Computed values

compound & symmetry & system & method & remark & result & expt. \\
\hline
AuAg3CsRbP2 & Cm & - & DFT-r2SCAN & - & mean distance from Au to its 2 nearest neighbours 2.347 Å; mean distance from Ag to its 2 nearest neighbours 2.383 Å & - \\
chalcopyrite magnesium germanium diarsenide & - & - & PBE0@PBE & - & theoretical smallest direct gap 2.025 eV & - \\
BiHgLiF6 & P3 & ε_[0001] = +0.5%, uniaxial & HISS & - & theoretical band gap 5.49 eV & - \\
CuLaBaS2Se & Cmcm & - & DD-PBE0 & - & theoretical band gap 2.36 eV & - \\
gadolinium orthovanadate (GdVO4) & P4/nbm & ε_[110] = -3%, uniaxial & DFT-r2SCAN & - & largest spin moment on one atom 6.937 μB; energy relative to the unstrained cell 5.136 meV/atom; uniaxial stress, positive in tension -4.564 GPa & - \\
InSc2LuN4 & Pmmm & - & DFT-PBEsol & - & transverse speed of sound in a polycrystal 4.144 km/s; elastic Debye temperature 596.7 K & - \\
Zn2LiNaK2O4 & Cm & - & r²SCAN+rVV10 & - & theoretical smallest direct gap 2.289 eV & - \\
chromium tetraboride (CrB4) & Immm & +1.6% (001) biaxial strain, out-of-plane dimension fixed & PBEsol+DMFT & - & largest lasting moment of a d shell in the paramagnet 0.050 μB; largest instantaneous moment of a d shell 1.792 μB; mass enhancement of the quasiparticles 1.111 & - \\
VZrN & P3m1 & - & PBEsol+DMFT & - & largest lasting moment of a d shell in the paramagnet 0.262 μB; largest instantaneous moment of a d shell 1.843 μB; mass enhancement of the quasiparticles 1.294 & - \\
cobalt diantimonide (CoSb2) & I4/mcm & - & DFT (LDA) & - & formation energy 0.19 eV/atom & CoSb2 (P21/c): formation enthalpy -54 kJ/mol (298 K) \\
SrAg5 & F-43m & at 1 GPa & r²SCAN+D3(BJ)+SOC & - & volume 20.1 Å³/atom & SrAg5 (P6/mmm) at ambient pressure: volume 21.47 Å³/atom (diffraction) \\
2H-gold & - & - & DFT (LDA) & - & lowest optical phonon at the zone centre (negative if imaginary) 41.94 cm⁻¹ & - \\
In2Mg3Ca3 & P-62m & - & WC & doubtful & density of states within about 0.2 eV of the Fermi level 0.548 states/eV per atom & - \\
Y2MnRe3Al4C2 & Fmmm & - & MACE-MPA-0 (machine-learned potential) & - & bulk modulus 171 GPa & - \\
CuK4CsO2Se & P4/mmm & ε_[001] = -0.75%, uniaxial & mBEEF & - & energy relative to the unstrained cell 0.383 meV/atom; uniaxial stress, positive in tension -0.363 GPa & - \\
Pd3In2 & I4/mmm & - & SCAN+rVV10 & - & volume 16.6 Å³/atom & - \\
PdTa & P4/nmm & - & DFT-HSE06 & - & density of states within about 0.4 eV of the Fermi level 0.398 states/eV per atom & - \\
calcium hafnium oxide (CaHfO3) & R-3 & - & DFT-r2SCAN & - & static dielectric constant 13.0 & - \\
Hg5S2Se2Te & Imm2 & - & PET-MAD-S 1.6 (machine-learned potential) & without LO-TO splitting & highest zone-center phonon 223 cm-1 & - \\
PbHgS2 & P3m1 & - & DFT (LDA) & - & formation energy -0.31 eV/atom & - \\
Cs2SiH6 & Fm-3m & - & TASK & - & hole mass (harmonic mean over directions) 2.444 m_e & - \\
ordered YSn0.75Ge0.25 & Cm & - & MACE-MPA-0 (machine-learned potential) & - & volume 26.6 Å³/atom & - \\
LuSH & P63/mmc & - & DFT-PBEsol & - & formation energy -1.55 eV/atom & - \\
VW3CN & Imm2 & -3% (010) biaxial strain & PET-MAD-S 1.6 (machine-learned potential) & - & energy relative to the unstrained cell 46.34 meV/atom; mean in-plane stress, positive in tension -22.63 GPa & - \\
cinnabar (HgS) & P3221 & -1.6% biaxial strain in the (11-20) plane & r²SCAN+D4+SOC & - & energy relative to the unstrained cell 1.917 meV/atom; mean in-plane stress, positive in tension -0.809 GPa & - \\
AlCdCuS3 & Cm & -1% (001) biaxial strain & optB88-vdW & - & theoretical band gap 0.81 eV & - \\
CsKS2 & Imm2 & - & rMS-RPBEl & - & volume 43.1 Å³/atom & - \\
TaNaCs2Te4 & I-42m & - & DFT-PBEsol & - & electron effective mass 0.66 m_e & - \\
HfYN2 & R-3m & - & optB88-vdW & - & density of states within about 0.2 eV of the Fermi level 0.223 states/eV per atom; mean Fermi velocity 8.821 10⁵ m/s & - \\
CsHS & P21/m & - & DFT-PBEsol & - & theoretical band gap 3.11 eV & - \\
InScY2N4 & P4mm & -1% (001) biaxial strain & DFT-r2SCAN & - & strain normal to the (001) plane 0.782 % & - \\
AgKO2 & C2/c & +0.5% (001) biaxial strain & DFT-PBEsol & - & volume 19.7 Å³/atom & - \\